* SrSc2O4 (strontium scandate) [Ama2], +1% biaxial strain parallel to (010): DFT-r2SCAN cell volume per atom 17.2 Å3/atom
* Cd3Zn2Se2Te3 [R3m], +0.75% biaxial strain in the (0001) plane: DFT-HSE06 cell volume per atom 30.5 Å3/atom
* RhNi2Ag3 [P4/mmm]: DFT-PBEsol cell volume per atom 14.0 Å3/atom
* CaCd2PdPt [Cmcm]: DFT-HSE06 cell volume per atom 21.8 Å3/atom
* HfZr2Ni3 [P4/mmm]: DFT-PBEsol cell volume per atom 15.8 Å3/atom
* CsNdS2 [P63/mmc], under an applied pressure of 2 GPa: LDA+U cell volume per atom 27.8 Å3/atom
* AgTaCl6 [R-3], -0.75% biaxial strain in the (0001) plane: DFT-r2SCAN cell volume per atom 24.9 Å3/atom
* V5Ir [Cmmm]: DFT-r2SCAN cell volume per atom 13.2 Å3/atom
* C2F4 (tetrafluoroethylene) [P21/c], under an applied pressure of 4 GPa: r²SCAN+D3(BJ) cell volume per atom 10.1 Å3/atom
* AgCu2AlO4 [I-42m]: r²SCAN+rVV10 cell volume per atom 11.1 Å3/atom
* AlSiO3 [P-31m]: DFT-r2SCAN cell volume per atom 10.7 Å3/atom
* KAs4O6Br [P6/mmm]: DFT-PBEsol cell volume per atom 18.0 Å3/atom; vs experiment: volume 17.86 Å³/atom (diffraction)
* ordered MgS0.8Te0.2 [R3m]: PBEsol+D3(BJ) cell volume per atom 24.2 Å3/atom
* RbNaPtC2 [P3m1]: DFT (LDA) cell volume per atom 21.7 Å3/atom
* cristobalite-type germanium dioxide [P41212]: DFT-PBEsol cell volume per atom 14.9 Å3/atom; vs experiment: GeO2 (P42/mnm): volume 9.21 Å³/atom (diffraction)
* MnAl [P4/mmm], at 10 GPa: DFT-r2SCAN (remark: doubtful) cell volume per atom 12.5 Å3/atom
* Mg3Rh3Ge [R-3m]: DFT-PBEsol cell volume per atom 15.8 Å3/atom
* GdKO2 [R-3m]: DFT-HSE06 cell volume per atom 19.6 Å3/atom
* YIn2Cu3O6 [C2/m]: DFT-r2SCAN cell volume per atom 14.2 Å3/atom
* MoPd4 [R-3m], -0.75% biaxial strain in the (0001) plane: MEAM (force field) cell volume per atom 14.8 Å3/atom
* ordered W0.5Mo0.5S2 [P-6m2], [11-20] axis strained uniaxially by -1%: r²SCAN+rVV10 cell volume per atom 18.0 Å3/atom
* Ba2Cu2O3 [C2/m]: rev-vdW-DF2 cell volume per atom 21.0 Å3/atom
* infinite-layer SrCuO2, +1.6% biaxial strain parallel to (001): DFT-PBEsol cell volume per atom 13.3 Å3/atom
* YAlO3 [P63cm]: MACE-MPA-0 (machine-learned potential) cell volume per atom 12.0 Å3/atom; vs experiment: YAlO3 (P63/mmc): volume 12.34 Å³/atom (diffraction)
* SrLaAg2Ga2 [P-3m1]: DFT-PBEsol (remark: doubtful: it relaxed to a cell whose proportions differ from the given one's by over 8%) cell volume per atom 24.0 Å3/atom
* WRu2Ag [Ama2]: DFT-PBEsol cell volume per atom 14.5 Å3/atom
* MoRu2Al [P4/mmm]: DFT-r2SCAN cell volume per atom 13.9 Å3/atom
* CdPbTe2 [R3m]: DFT-r2SCAN cell volume per atom 40.7 Å3/atom
* YSi2 [P6/mmm]: DFT (LDA) cell volume per atom 18.1 Å3/atom; vs experiment: volume 17.53 Å³/atom (diffraction)
* ZrNbGa [I4/mmm]: mBEEF cell volume per atom 18.7 Å3/atom
* Zr2CN [P4mm]: DFT-r2SCAN cell volume per atom 12.6 Å3/atom
* KAgZrF6 [P312], under an applied pressure of 10 GPa: DFT-r2SCAN cell volume per atom 14.3 Å3/atom